ZnCuS2 (space group P4/nmm), at 2 GPa by r2SCAN+rVV10 → volume per atom 18.3 A^3/atom
ordered Sc0.5In0.5N (space group #156) by DFT-PBE → volume per atom 15.3 A^3/atom
LuCrO3 (lutetium chromium oxide) (space group #62), +1% biaxial strain parallel to (001) by DFT-PBEsol (remark: not the ground state) → volume per atom 10.6 A^3/atom
HgBaGeSe4 (space group #40) by DFT (r2SCAN) → volume per atom 30.7 A^3/atom; vs measured: volume 29.65 Å³/atom (153 K, diffraction)
LiInSe2 (lithium indium selenide) (space group #33), -2% biaxial strain parallel to (010) by DFT-PBEsol → volume per atom 25.5 A^3/atom
Ba2SrMn2O6 (barium strontium manganese oxide) (space group #139) by PBE+U → volume per atom 15.2 A^3/atom
PbGe7 (space group Pmm2) by PET-OMat-S (machine-learned potential) → volume per atom 26.2 A^3/atom
LiCdC12 (lithium cadmium carbide) (space group #191) by DFT-PBEsol → volume per atom 12.1 A^3/atom